Computed values

| Formula | Space group | System | Functional | Remark | Result | experiment |
|---|---|---|---|---|---|---|
| Hf5Pd | Cmmm | -0.5% uniaxial strain along [100] | r2SCAN meta-GGA | - | lattice parameter along the a axis 4.879 Å; unit-cell edge length b 15.14 Å; lattice parameter c 3.343 Å; calculated density 13.43 g/cm3; average distance from each atom to its closest neighbor 2.889 Å; shortest Pd–neighbor distance in the first coordination shell 2.793 Å | - |
| hexagonal Lu₃O | P6₃22, no. 182 | - | GGA-PBEsol | - | bulk modulus B0 79 GPa | - |
| Nb2Rh2TlSb | I-42d | - | HSE06 hybrid DFT | - | volume 19 Å^3/atom | - |
| ZrTa2Mo2C5 | C2/m | +1% biaxial strain in the (100) plane | GGA-PBEsol | - | density of states within about 0.2 eV of the Fermi energy 0.257 states/eV per atom; ΔE vs. the undeformed cell 3.825 meV atom⁻¹; mean in-plane normal stress in the tension-positive convention 5.729 GPa | - |
| Pt6Cu2Zn | Fmmm | - | GGA-PBEsol | - | E_f -0.2 eV per atom | - |
| triclinic BaCa₅Ir₂O₁₂ | P1, no. 1 | - | r2SCAN meta-GGA | - | largest single-site spin moment (m_max) 1.649 μB | - |
| tetragonal LaAuCuGa₂ | P4/nmm, no. 129 | biaxial ε∥ = -0.5%, (001) plane | r2SCAN meta-GGA | - | lattice strain perpendicular to the (001) planes 0.499 % | - |
| orthoenstatite-type magnesium metagermanate | - | biaxial ε∥ = -2.25%, (001) plane | GGA-PBEsol | - | ΔE vs. the undeformed cell 7.667 meV atom⁻¹; mean in-plane normal stress in the tension-positive convention -4.866 GPa | - |
| rhombohedral RbBrI₆ | R3̄m, no. 166 | - | HSE06+BSE | - | binding energy of the lowest zero-momentum exciton 0.695 eV; optical gap (lowest bright exciton) 1.591 eV; strong-absorption onset (α = 10 μm⁻¹) 1.621 eV | - |
| TiAl3Cu12 | Fmm2 | +0.5% uniaxial strain along [100] | PET-OMAD-S (machine-learned potential) | - | ΔE vs. the undeformed cell 0.182 meV atom⁻¹; stress along the uniaxial loading direction (positive for tension) 0.984 GPa | - |
| tetragonal NaCuPS₄ | I4̄, no. 82 | - | PET-OMat-S (machine-learned potential) | - | wavenumber of the lowest-lying optical phonon at the Brillouin zone centre (negative if imaginary) 47.41 cm^-1 | - |
| rhombohedral BaGdS₂ | R3̄m, no. 166 | biaxial ε∥ = -2.4%, (0001) plane | GGA-PBEsol | - | lattice parameter along the a axis 3.991 Å; lattice parameter c 21.54 Å; calculated density 6.012 g/cm3; average distance from each atom to its closest neighbor 2.850 Å; shortest Gd–neighbor distance in the first coordination shell 2.773 Å; first-shell Gd bond distance (max.) 2.773 Å | - |
| tetragonal Au₃PS₄ | I4̄2m, no. 121 | - | GGA-PBEsol | - | volume 20 Å^3/atom | - |
| triclinic C₁₁H₂₀N₂Te₃ | P1, no. 1 | - | HSE06+D3(BJ) | - | calculated direct band gap 2.118 eV | - |
| orthorhombic Ga₂Al₃N₅ | Imm2, no. 44 | - | DD-RSH-CAM | - | calculated bandgap 5.2 eV | Ga2Al3N5 (alloy, P63mc): band gap 5.0 eV (film, 10 K, band-edge photoluminescence peak) |
| orthorhombic caesium orthovanadate (Cs₃VO₄) | Imm2, no. 44 | - | GGA-PBEsol | - | calculated bandgap 3.7 eV | - |
| monoclinic Cd₄Hg₂SeTe₅ | Cm, no. 8 | - | vdW-DF3-opt1 | - | calculated bandgap 0.0 eV | - |
| Sr2ZrPd3Sb4 | P-4m2 | - | MACE-MPA-0 (machine-learned potential) | - | wavenumber of the lowest-lying optical phonon at the Brillouin zone centre (negative if imaginary) 22.04 cm^-1 | - |
| tetragonal Ti₃Fe₂Pd | P4/mmm, no. 123 | - | MACE-MPA-0 (machine-learned potential) | - | volume 14 Å^3/atom | - |
| cubic V₆RhGa | Pm3̄, no. 200 | biaxial ε∥ = -2.25%, (110) plane | r2SCAN meta-GGA | - | volume 13 Å^3/atom | - |
| rock-salt HfN | Fm-3m | - | GGA-PBEsol | - | volume 11 Å^3/atom | volume 11.53 Å³/atom (diffraction) |
| orthorhombic MgCu₂SiSe₄ | Pmn2₁, no. 31 | uniaxial strain ∥ [010]: +1% | CHGNet 0.3.0 (machine-learned potential) | - | volume 23 Å^3/atom | unstrained MgCu2SiSe4 (Pmn21): volume 21.98 Å³/atom (293 K, diffraction) |
| rhombohedral PdNi₃GeSi₃ | R3, no. 146 | - | r2SCAN meta-GGA | - | lattice parameter along the a axis 6.458 Å; lattice parameter c 8.205 Å; calculated density 7.385 g/cm3; average distance from each atom to its closest neighbor 2.383 Å | - |
| GaMnIr2 | P4/mmm | spins parallel | GGA-PBEsol | - | lattice parameter along the a axis 4.232 Å; lattice parameter c 3.035 Å; calculated density 15.55 g/cm3; average distance from each atom to its closest neighbor 2.604 Å | - |
| tetragonal In₅AlP₂As₄ | P4mm, no. 99 | - | HSE06 hybrid DFT | - | density of states within about 0.4 eV of the Fermi energy 0.349 states/eV per atom | - |
| monoclinic Rb₂KNaCu₂Sb₂ | Pm, no. 6 | at the lattice parameters of Rb₂KNaCu₂As₂ | r2SCAN meta-GGA | doubtful | hole conductivity effective mass (directional harmonic mean) 1.583 m0 | - |
| 2H-ScCuO₂ | P6₃/mmc, no. 194 | strained +2.4% in shear between [11̄00] and [112̄0] | DD-r2SCANH | - | calculated bandgap 3.9 eV | unstrained ScCuO2 (phase not stated): band gap 3.5 eV |
| Ru2Ir9Co | P4/mmm | -1.2% biaxial strain in the (001) plane | r2SCAN meta-GGA | doubtful | magnetic moment 0.2 μB/atom | - |
| rhombohedral silver cobaltite (AgCoO₂) | R3̄m, no. 166 | - | GGA-PBEsol | - | volume 10 Å^3/atom | - |
| In2Li2SrP2 | R-3m | - | r2SCAN meta-GGA | - | E_f -0.6 eV per atom | - |
| tetragonal Pb₂CdSSe₂ | I4mm, no. 107 | - | DFT-LDA | - | density of states within about 0.2 eV of the Fermi energy 0.080 states/eV per atom | - |
| Sc4IrAg2Zn | R-3m | at 8 GPa | HSE06 hybrid DFT | - | calculated bandgap 0.0 eV | - |